vdW-DF-cx gives cubic potassium hexabromostannate (constrained to the K2SeBr6 lattice) a calculated band gap Eg of 0.63 eV.
r2SCAN+D3(BJ) predicts that HfSnS4 (P-3m1) (+1.6% uniaxial strain along [11-20]) has a strain energy per atom of 2.293 meV/atom and a uniaxial stress σ (positive in tension) of 2.080 GPa.
SCAN gives NbMo2N3 (P-3m1) a near-Fermi-level density of states (DOS, window half-width ≈ 0.4 eV) of 0.428 states/eV per atom.
PET-OMat-S (machine-learned potential) predicts that IrPdNi2Si4 (Pm) (remark: without LO-TO splitting) has a highest-frequency Γ mode without LO–TO splitting of 402 1/cm.
GGA-PBEsol gives CdHg2SeTe2 (P3m1) a Hill-averaged shear modulus GH of 13.76 GPa, an aggregate Young's modulus Y (VRH) of 37.38 GPa, a single-crystal elastic constant C11 of 66.85 GPa, a single-crystal elastic constant C12 of 34.58 GPa, a single-crystal elastic constant C13 of 30.44 GPa and a single-crystal elastic constant C33 of 71.52 GPa.
PBE+D4 gives cubic boron nitride (-2% biaxial strain parallel to (001)) a strain energy per atom of 14.05 meV/atom and a mean biaxial stress (tension positive) of -19.36 GPa.
PET-MAD-S 1.6 (machine-learned potential) gives HfS2 (I41/amd) a formation energy per atom of -1.72 eV atom⁻¹.
PET-OMat-S (machine-learned potential) predicts that a 2D sheet of SnSe (tin(II) selenide) has a formation energy per atom of -0.41 eV atom⁻¹.
DFT-LDA gives wurtzite InSb (P63mc) a V/N of 33.7 Å3/atom. When InSb (F-43m) is measured, the volume is 33.85 Å³/atom (diffraction).
SCAN predicts that In2Al3NP4 (Cm) (+1% biaxial strain in the (010) plane) has a calculated band gap Eg of 0.87 eV.
DFT-LDA predicts that Pd3Al7 (Im-3m) has a crystal density of 5.213 g/cc, an avg. NN distance rNN of 2.535 angstrom, a lattice constant a of 8.651 angstrom and a mean distance between the palladium site and the 9 closest atoms of 2.558 angstrom.
r2SCAN meta-GGA predicts that SnSi11 (C222) (-1.6% biaxial strain parallel to (001)) has a V/N of 15.9 Å3/atom.
r2SCAN meta-GGA predicts that cubic perovskite silver tantalate (-3% biaxial strain parallel to (001)) has a harmonic average of the effective mass of holes over crystal directions of 0.886 m0, a strain energy per atom of 41.64 meV/atom and a mean biaxial stress (tension positive) of -18.53 GPa.
GGA-PBEsol gives Ni2AuAlSb2 (R3m) (-2.4% biaxial strain parallel to (0001)) a V/N of 17.2 Å3/atom.
MACE-MPA-0 (machine-learned potential) predicts that pyrite iridium dioxide has a formation energy per atom of -0.85 eV atom⁻¹. Measurements on IrO2 (P42/mnm) find a formation enthalpy of -243 kJ/mol (298 K, Barin thermochemical tables).
HSE06@PBE predicts that cubic potassium cadmium fluoride has a calculated band gap Eg of 5.03 eV.
HSE06@PBE gives ordered GaSe0.75S0.25 (P3m1) a calculated lowest direct bandgap of 1.869 eV.
GGA-PBEsol gives Cu6SeS5 (Cm) (-0.8% biaxial strain parallel to (010)) (remark: doubtful) a mean biaxial stress (tension positive) of -1.091 GPa.
GGA-PBEsol predicts that Ba4GeSeTe4 (R3m) has a V/N of 37.5 Å3/atom.
vdW-DF predicts that Fe6CoNi (Amm2) (+1% biaxial strain in the (001) plane, other dimensions held) has a near-Fermi-level density of states (DOS, window half-width ≈ 0.2 eV) of 0.905 states/eV per atom, a degree of spin polarisation around EF of -46.74 % and a maximum spin magnetic moment on a single atom of 2.571 μB.
rev-vdW-DF2 predicts that MoReTe4 (R3m) (remark: doubtful) has a formation energy per atom of -0.01 eV atom⁻¹.
r2SCAN meta-GGA gives ScHf5 (P-62m) a near-Fermi-level density of states (DOS, window half-width ≈ 0.2 eV) of 0.627 states/eV per atom.
GGA-PBEsol predicts that Ca2MgZn3O6 (R3) (-2% biaxial strain in the (0001) plane) has an electron band mass of 0.26 m0.
GGA-PBE gives SnSi2O6 (C222) a calculated lowest direct bandgap of 3.345 eV.
r2SCAN meta-GGA predicts that a 2D sheet of WSTe (remark: doubtful) has an electron affinity of 3.14 eV.
r2SCAN meta-GGA gives rock-salt PbSe (Fm-3m) a V/N of 29.5 Å3/atom. As measured, it has a volume of 28.71 Å³/atom (diffraction).
GGA-PBE predicts that GaTaO4 (gallium tantalate) (Cmc2_1) (+2% (010) biaxial strain, out-of-plane dimension fixed) has an electron band mass of 0.66 m0.
MACE-MPA-0 (machine-learned potential) predicts that KScCd2F8 (Cm) (-1.5% uniaxial strain along [010]) has a V/N of 18.9 Å3/atom.
GGA-PBEsol gives Ta2CrN3 (P-62m) (at 3 GPa) a near-Fermi-level density of states (DOS, window half-width ≈ 0.2 eV) of 0.311 states/eV per atom, a degree of spin polarisation around EF of 60.83 % and a maximum spin magnetic moment on a single atom of 1.601 μB.
GGA-PBE gives YTaFe4 (P-6m2) (magnetic ordering: ferromagnetic) a magnetization M of 1.03 μ_B/atom.
r2SCAN meta-GGA gives HfGeSiO6 (P2) a formation energy per atom of -2.77 eV atom⁻¹.
r2SCAN meta-GGA predicts that wurtzite gallium antimonide has a K0 of 54 GPa. Experimentally, GaSb (6-coordinate) has a bulk modulus of 58.8 GPa (high-pressure phase).